Simulation summary

Compound & Space group & Case & Functional & Remark & Result & measured \\
\hline
RbNaIn2Te4 & I422 & - & r2SCAN+rVV10 & - & ΔH_f -0.8 eV/atom & - \\
hexagonal TiPtGa & P6_3/mmc, hexagonal & - & GGA-PBE & - & ΔH_f -0.8 eV/atom & - \\
orthorhombic K2FeF5 & Pnma, orthorhombic & - & r2SCAN+U & - & ΔH_f -2.9 eV/atom & - \\
monoclinic SrCa2TeO6 & P2_1, monoclinic & - & r²SCAN & - & calculated band gap 4.3 eV & - \\
tetragonal Mn2IrPt & I4/mmm, tetragonal & - & GGA-PBE & - & theoretical density 14.79 g/cm³; energy of cohesion 5.52 eV/atom; density of states at the Fermi level 0.81 per eV per atom & - \\
ZrCu4Al & F-43m & - & r²SCAN & - & theoretical density 7.49 g/cm³; E_hull (compound itself excluded from the hull) 83 meV atom⁻¹; energy of cohesion 4.35 eV/atom; density of states at the Fermi level 0.51 per eV per atom & - \\
rhombohedral MgZr3Cu4 & R-3m, rhombohedral & - & GGA-PBE & - & compression modulus 107 GPa & - \\
Sc3Co4Al & P4/mmm & - & r²SCAN & - & volume 14 Å3/atom & - \\
tetragonal Sr2Bi & I4/mmm, tetragonal & element: F & r²SCAN & - & average binding energy of interstitial F 6.33 eV/atom; volumetric strain ΔV/V_0 due to filling with F 5.6 %; decomposition energy after filling with fluorine (negative if stable) -10 meV atom⁻¹; average binding energy E_b of the fluorine filling the structure 6.33 eV; magnitude of ΔV per incorporated F atom 6.6 Å³ & - \\
α-WO3 & P4/ncc, tetragonal & - & r2SCAN+rVV10 & - & theoretical density 7.24 g/cm³; E_hull (compound itself excluded from the hull) 9 meV atom⁻¹; energy of cohesion 6.56 eV/atom & WO3 (P21/c): density = 7.3 g/cm³, cohesive energy = 2439.8 kJ/mol, or 6.3217 eV per atom (standard enthalpy of atomisation at 298 K) \\
U2CoOs & C2 & - & r²SCAN & - & site magnetic moment (max.) 0.84 μ_B; magnetization 0.00 T; absolute DOS spin polarization at E_F 0.0 % & - \\
monoclinic Cu2VO3(PO4) & Cm, monoclinic & - & r²SCAN & - & site magnetic moment (max.) 0.68 μ_B; magnetization 0.00 T; energy of the lowest non-ferromagnetic order relative to the ferromagnetic state -9.2 meV per magnetic atom & - \\
trigonal LaFeBr & P-3m1, trigonal & - & r2SCAN+rVV10 & the magnetic order is undecided & magnetic moment per atom 0.5 Bohr magnetons per atom & - \\
monoclinic Si2Te3 & C2/m, monoclinic & - & HSE & - & calculated band gap 1.9 eV & Si2Te3 (hexagonal, P-31c): band gap = 1.89 eV \\
trigonal Tl3LuO4 & P3m1, trigonal & - & HSE06+D3 & - & ΔH_f -1.5 eV/atom & - \\
triclinic PbBi2CuO5 & P-1, triclinic & - & r²SCAN & - & volume 18 Å3/atom & - \\
orthorhombic BaCaPb & Pnma, orthorhombic & - & HSE06 with spin-orbit coupling & - & calculated band gap 0.4 eV & - \\
tetragonal Ba5Pt2Cd & I4/mcm, tetragonal & - & r²SCAN & - & volume 38 Å3/atom & - \\
Li5InTe4 & I-4 & - & HSEsol & - & magnetic moment per atom 0.0 Bohr magnetons per atom & - \\
orthorhombic Lu2MgTiO6 & Pmc2_1, orthorhombic & - & r2SCANh & - & ΔH_f -3.6 eV/atom & - \\
orthorhombic RaS·8H2O & Amm2, orthorhombic & - & r2SCAN+rVV10 & - & volume 8 Å3/atom & - \\
monoclinic BaCu2TiS4 & P2, monoclinic & - & r2SCAN+rVV10 & - & calculated band gap 1.5 eV & - \\
rhombohedral Ca2Rh3Al & R-3m, rhombohedral & - & r²SCAN & - & volume 18 Å3/atom & - \\
Pm2O3 & R-3c & - & r²SCAN & - & volume 16 Å3/atom & - \\
monoclinic CoV2O6 & C2/m, monoclinic & - & r2SCAN+U & - & site magnetic moment (max.) 2.48 μ_B; magnetization 0.00 T; energy of the lowest non-ferromagnetic order relative to the ferromagnetic state -13.6 meV per magnetic atom & CoV2O6 (P-1): saturation moment per atom = 0.3222 μB (powder, in a saturating field, 2 K, magnetisation isotherm) \\
triclinic Rb3Tl7S5 & P1, triclinic & - & GGA-PBEsol & - & magnetic moment per atom 0.0 Bohr magnetons per atom & - \\
tetragonal LiTmF4 & I4_1/a, tetragonal & - & r²SCAN & 4f moments left out & magnetic moment per atom 0.0 Bohr magnetons per atom & - \\
AgMnO3 & P-1 & - & r2SCAN+U & - & volume 11 Å3/atom & - \\
orthorhombic NaCaYS3 & Imm2, orthorhombic & - & r²SCAN & - & volume 23 Å3/atom & - \\
monoclinic NaLu2HF6 & Cm, monoclinic & - & r²SCAN & - & theoretical density 6.95 g/cm³; E_hull (compound itself excluded from the hull) 95 meV atom⁻¹; energy of cohesion 5.27 eV/atom & - \\
Be2(BH4)F3 & P-1 & - & r2SCAN+rVV10 & - & theoretical density 1.56 g/cm³; E_hull (compound itself excluded from the hull) 38 meV atom⁻¹; energy of cohesion 4.23 eV/atom & - \\
Cs2KMnF6 & I4/mmm & - & r2SCAN+U & - & ΔH_f -3.0 eV/atom & - \\